Computed values

r2SCAN, harmonic predicts that Mg3HgTe4 [P-43m] has a lowest Γ-point optical phonon frequency (r2SCAN, negative if imaginary) of 33 cm-1, a r2SCAN wavenumber of the highest optical mode at Γ excluding the non-analytical term of 266 cm-1, a minimum r2SCAN phonon frequency at cell-doubling zone-boundary points (negative if imaginary) of 25 cm-1, a frequency of the leading phonon instability in r²SCAN (negative, 0 if no mode is unstable) of 0 cm-1, a maximum phonon frequency (r2SCAN) of 281 cm-1 and a mean phonon wavenumber at the r²SCAN level of 139 cm-1.
r2SCAN, harmonic predicts that Ca2Ga2S5 [Pbca] has a lowest Γ-point optical phonon frequency (r2SCAN, negative if imaginary) of 36 cm-1, a r2SCAN wavenumber of the highest optical mode at Γ excluding the non-analytical term of 397 cm-1, a minimum r2SCAN phonon frequency at cell-doubling zone-boundary points (negative if imaginary) of 29 cm-1, a frequency of the leading phonon instability in r²SCAN (negative, 0 if no mode is unstable) of 0 cm-1, a maximum phonon frequency (r2SCAN) of 407 cm-1 and a mean phonon wavenumber at the r²SCAN level of 208 cm-1.
r2SCAN, harmonic predicts that strontium indate (SrIn2O4) [P2_1/c] (element: O) has a lowest Γ-point optical phonon frequency (r2SCAN, negative if imaginary) of 49 cm-1, a r2SCAN wavenumber of the highest optical mode at Γ excluding the non-analytical term of 649 cm-1, a minimum r2SCAN phonon frequency at cell-doubling zone-boundary points (negative if imaginary) of 29 cm-1, a frequency of the leading phonon instability in r²SCAN (negative, 0 if no mode is unstable) of 0 cm-1, a maximum phonon frequency (r2SCAN) of 662 cm-1 and a mean phonon wavenumber at the r²SCAN level of 291 cm-1.
Measurements on SiO2 (P42/mnm) find a highest zone-centre phonon of 966.2 cm⁻¹ (Raman). r2SCAN, harmonic gives moganite (SiO2) [C2/c] (element: O) a lowest Γ-point optical phonon frequency (r2SCAN, negative if imaginary) of 64 cm-1, a r2SCAN wavenumber of the highest optical mode at Γ excluding the non-analytical term of 1199 cm-1, a minimum r2SCAN phonon frequency at cell-doubling zone-boundary points (negative if imaginary) of 64 cm-1, a frequency of the leading phonon instability in r²SCAN (negative, 0 if no mode is unstable) of 0 cm-1, a maximum phonon frequency (r2SCAN) of 1254 cm-1 and a mean phonon wavenumber at the r²SCAN level of 567 cm-1.
r2SCAN, harmonic gives HgBeTe2 [I-42d] a lowest Γ-point optical phonon frequency (r2SCAN, negative if imaginary) of 33 cm-1, a r2SCAN wavenumber of the highest optical mode at Γ excluding the non-analytical term of 445 cm-1, a minimum r2SCAN phonon frequency at cell-doubling zone-boundary points (negative if imaginary) of 27 cm-1, a frequency of the leading phonon instability in r²SCAN (negative, 0 if no mode is unstable) of 0 cm-1, a maximum phonon frequency (r2SCAN) of 445 cm-1 and a mean phonon wavenumber at the r²SCAN level of 173 cm-1.
r2SCAN, harmonic predicts that CaCuIn5 [P4/mmm] has a lowest Γ-point optical phonon frequency (r2SCAN, negative if imaginary) of 57 cm-1, a r2SCAN wavenumber of the highest optical mode at Γ excluding the non-analytical term of 193 cm-1, a minimum r2SCAN phonon frequency at cell-doubling zone-boundary points (negative if imaginary) of 29 cm-1, a frequency of the leading phonon instability in r²SCAN (negative, 0 if no mode is unstable) of 0 cm-1, a maximum phonon frequency (r2SCAN) of 195 cm-1 and a mean phonon wavenumber at the r²SCAN level of 103 cm-1.
r2SCAN, harmonic predicts that Lu3Co2Ge7 [Cmmm] has a lowest Γ-point optical phonon frequency (r2SCAN, negative if imaginary) of 32 cm-1, a r2SCAN wavenumber of the highest optical mode at Γ excluding the non-analytical term of 316 cm-1, a minimum r2SCAN phonon frequency at cell-doubling zone-boundary points (negative if imaginary) of -40 cm-1, a frequency of the leading phonon instability in r²SCAN (negative, 0 if no mode is unstable) of -40 cm-1 and a maximum phonon frequency (r2SCAN) of 331 cm-1.
r2SCAN, harmonic gives Ag2ZnSiO4 [Pc] (element: Ag) a lowest Γ-point optical phonon frequency (r2SCAN, negative if imaginary) of 40 cm-1, a r2SCAN wavenumber of the highest optical mode at Γ excluding the non-analytical term of 930 cm-1, a minimum r2SCAN phonon frequency at cell-doubling zone-boundary points (negative if imaginary) of 30 cm-1, a frequency of the leading phonon instability in r²SCAN (negative, 0 if no mode is unstable) of 0 cm-1, a maximum phonon frequency (r2SCAN) of 956 cm-1 and a mean phonon wavenumber at the r²SCAN level of 345 cm-1.
r2SCAN, harmonic gives NiBe2 [Fddd] a lowest Γ-point optical phonon frequency (r2SCAN, negative if imaginary) of 164 cm-1, a r2SCAN wavenumber of the highest optical mode at Γ excluding the non-analytical term of 624 cm-1, a minimum r2SCAN phonon frequency at cell-doubling zone-boundary points (negative if imaginary) of 67 cm-1, a frequency of the leading phonon instability in r²SCAN (negative, 0 if no mode is unstable) of 0 cm-1, a maximum phonon frequency (r2SCAN) of 632 cm-1 and a mean phonon wavenumber at the r²SCAN level of 391 cm-1.
r2SCAN, harmonic gives Sr2LaSbO6 [P2_1/c] a lowest Γ-point optical phonon frequency (r2SCAN, negative if imaginary) of 81 cm-1, a r2SCAN wavenumber of the highest optical mode at Γ excluding the non-analytical term of 699 cm-1, a minimum r2SCAN phonon frequency at cell-doubling zone-boundary points (negative if imaginary) of 41 cm-1, a frequency of the leading phonon instability in r²SCAN (negative, 0 if no mode is unstable) of 0 cm-1, a maximum phonon frequency (r2SCAN) of 699 cm-1 and a mean phonon wavenumber at the r²SCAN level of 293 cm-1.
r2SCAN, harmonic gives andalusite-type Al2GeO5 a lowest Γ-point optical phonon frequency (r2SCAN, negative if imaginary) of -26 cm-1, a r2SCAN wavenumber of the highest optical mode at Γ excluding the non-analytical term of 1005 cm-1, a minimum r2SCAN phonon frequency at cell-doubling zone-boundary points (negative if imaginary) of 53 cm-1, a frequency of the leading phonon instability in r²SCAN (negative, 0 if no mode is unstable) of -26 cm-1 and a maximum phonon frequency (r2SCAN) of 1006 cm-1.
r2SCAN, harmonic gives Cu4Zn3Ga2 [R-3m] a lowest Γ-point optical phonon frequency (r2SCAN, negative if imaginary) of 61 cm-1, a r2SCAN wavenumber of the highest optical mode at Γ excluding the non-analytical term of 237 cm-1, a minimum r2SCAN phonon frequency at cell-doubling zone-boundary points (negative if imaginary) of 32 cm-1, a frequency of the leading phonon instability in r²SCAN (negative, 0 if no mode is unstable) of 0 cm-1, a maximum phonon frequency (r2SCAN) of 251 cm-1 and a mean phonon wavenumber at the r²SCAN level of 147 cm-1.
r2SCAN, harmonic gives hexagonal Y2O2S [P-3m1] a lowest Γ-point optical phonon frequency (r2SCAN, negative if imaginary) of 141 cm-1, a r2SCAN wavenumber of the highest optical mode at Γ excluding the non-analytical term of 470 cm-1, a minimum r2SCAN phonon frequency at cell-doubling zone-boundary points (negative if imaginary) of 81 cm-1, a frequency of the leading phonon instability in r²SCAN (negative, 0 if no mode is unstable) of 0 cm-1, a maximum phonon frequency (r2SCAN) of 571 cm-1 and a mean phonon wavenumber at the r²SCAN level of 288 cm-1.
r2SCAN, harmonic gives Sc2PdCu2 [I4/mmm] a lowest Γ-point optical phonon frequency (r2SCAN, negative if imaginary) of 113 cm-1, a r2SCAN wavenumber of the highest optical mode at Γ excluding the non-analytical term of 270 cm-1, a minimum r2SCAN phonon frequency at cell-doubling zone-boundary points (negative if imaginary) of 25 cm-1, a frequency of the leading phonon instability in r²SCAN (negative, 0 if no mode is unstable) of 0 cm-1, a maximum phonon frequency (r2SCAN) of 279 cm-1 and a mean phonon wavenumber at the r²SCAN level of 151 cm-1.
r2SCAN, harmonic predicts that HgZnS2 [R3m] has a lowest Γ-point optical phonon frequency (r2SCAN, negative if imaginary) of 37 cm-1, a r2SCAN wavenumber of the highest optical mode at Γ excluding the non-analytical term of 326 cm-1, a minimum r2SCAN phonon frequency at cell-doubling zone-boundary points (negative if imaginary) of 17 cm-1, a frequency of the leading phonon instability in r²SCAN (negative, 0 if no mode is unstable) of 0 cm-1, a maximum phonon frequency (r2SCAN) of 335 cm-1 and a mean phonon wavenumber at the r²SCAN level of 176 cm-1.
r2SCAN, harmonic gives CsTe2O6 [R-3m] a lowest Γ-point optical phonon frequency (r2SCAN, negative if imaginary) of 57 cm-1, a r2SCAN wavenumber of the highest optical mode at Γ excluding the non-analytical term of 734 cm-1, a minimum r2SCAN phonon frequency at cell-doubling zone-boundary points (negative if imaginary) of 38 cm-1, a frequency of the leading phonon instability in r²SCAN (negative, 0 if no mode is unstable) of 0 cm-1, a maximum phonon frequency (r2SCAN) of 751 cm-1 and a mean phonon wavenumber at the r²SCAN level of 325 cm-1.
r2SCAN, harmonic predicts that calcium tellurite (CaTeO3) [P2_1] has a lowest Γ-point optical phonon frequency (r2SCAN, negative if imaginary) of 48 cm-1, a r2SCAN wavenumber of the highest optical mode at Γ excluding the non-analytical term of 803 cm-1, a minimum r2SCAN phonon frequency at cell-doubling zone-boundary points (negative if imaginary) of 23 cm-1, a frequency of the leading phonon instability in r²SCAN (negative, 0 if no mode is unstable) of 0 cm-1, a maximum phonon frequency (r2SCAN) of 806 cm-1 and a mean phonon wavenumber at the r²SCAN level of 320 cm-1.
r2SCAN+rVV10, harmonic predicts that LiGdCuTe4 [Pmm2] has a lowest Γ-point optical phonon frequency (r2SCAN, negative if imaginary) of 28 cm-1, a r2SCAN wavenumber of the highest optical mode at Γ excluding the non-analytical term of 483 cm-1, a minimum r2SCAN phonon frequency at cell-doubling zone-boundary points (negative if imaginary) of 12 cm-1, a frequency of the leading phonon instability in r²SCAN (negative, 0 if no mode is unstable) of 0 cm-1, a maximum phonon frequency (r2SCAN) of 485 cm-1 and a mean phonon wavenumber at the r²SCAN level of 127 cm-1.
r2SCAN, harmonic gives V2AlB6 [P6/mmm] a lowest Γ-point optical phonon frequency (r2SCAN, negative if imaginary) of 166 cm-1, a r2SCAN wavenumber of the highest optical mode at Γ excluding the non-analytical term of 940 cm-1, a minimum r2SCAN phonon frequency at cell-doubling zone-boundary points (negative if imaginary) of 72 cm-1, a maximum phonon frequency (r2SCAN) of 983 cm-1, a mean phonon wavenumber at the r²SCAN level of 534 cm-1 and a high-to-low edge ratio of the lowest-lying vibrational band gap at the r2SCAN level (1 if no gap opens) of 1.
r2SCAN, harmonic predicts that Ho(SH)S [P2_1/m] has a lowest Γ-point optical phonon frequency (r2SCAN, negative if imaginary) of 72 cm-1, a r2SCAN wavenumber of the highest optical mode at Γ excluding the non-analytical term of 2672 cm-1, a minimum r2SCAN phonon frequency at cell-doubling zone-boundary points (negative if imaginary) of 11 cm-1, a frequency of the leading phonon instability in r²SCAN (negative, 0 if no mode is unstable) of 0 cm-1, a maximum phonon frequency (r2SCAN) of 2674 cm-1 and a mean phonon wavenumber at the r²SCAN level of 439 cm-1.
r2SCAN+rVV10, harmonic predicts that Mg2HgSe3 [Cc] has a lowest Γ-point optical phonon frequency (r2SCAN, negative if imaginary) of 27 cm-1, a r2SCAN wavenumber of the highest optical mode at Γ excluding the non-analytical term of 303 cm-1, a minimum r2SCAN phonon frequency at cell-doubling zone-boundary points (negative if imaginary) of 22 cm-1, a frequency of the leading phonon instability in r²SCAN (negative, 0 if no mode is unstable) of 0 cm-1, a maximum phonon frequency (r2SCAN) of 325 cm-1 and a mean phonon wavenumber at the r²SCAN level of 162 cm-1.
r2SCAN, harmonic predicts that HgCdSeS [R3m] has a lowest Γ-point optical phonon frequency (r2SCAN, negative if imaginary) of 27 cm-1, a r2SCAN wavenumber of the highest optical mode at Γ excluding the non-analytical term of 247 cm-1, a minimum r2SCAN phonon frequency at cell-doubling zone-boundary points (negative if imaginary) of 15 cm-1, a frequency of the leading phonon instability in r²SCAN (negative, 0 if no mode is unstable) of 0 cm-1, a maximum phonon frequency (r2SCAN) of 273 cm-1 and a mean phonon wavenumber at the r²SCAN level of 132 cm-1.
harmonic phonons (r2SCAN, with PBEsol+U's Born charges) predicts that Ag2CrF8 [P-1] has a lowest Γ-point optical phonon frequency (r2SCAN, negative if imaginary) of 64 cm-1, a r2SCAN wavenumber of the highest optical mode at Γ excluding the non-analytical term of 702 cm-1, a minimum r2SCAN phonon frequency at cell-doubling zone-boundary points (negative if imaginary) of 6 cm-1, a frequency of the leading phonon instability in r²SCAN (negative, 0 if no mode is unstable) of 0 cm-1, a maximum phonon frequency (r2SCAN) of 742 cm-1 and a mean phonon wavenumber at the r²SCAN level of 270 cm-1.
r2SCAN, harmonic predicts that YNiSi3 [Cmmm] has a lowest Γ-point optical phonon frequency (r2SCAN, negative if imaginary) of 73 cm-1, a r2SCAN wavenumber of the highest optical mode at Γ excluding the non-analytical term of 481 cm-1, a minimum r2SCAN phonon frequency at cell-doubling zone-boundary points (negative if imaginary) of 62 cm-1, a frequency of the leading phonon instability in r²SCAN (negative, 0 if no mode is unstable) of 0 cm-1, a maximum phonon frequency (r2SCAN) of 481 cm-1 and a mean phonon wavenumber at the r²SCAN level of 251 cm-1.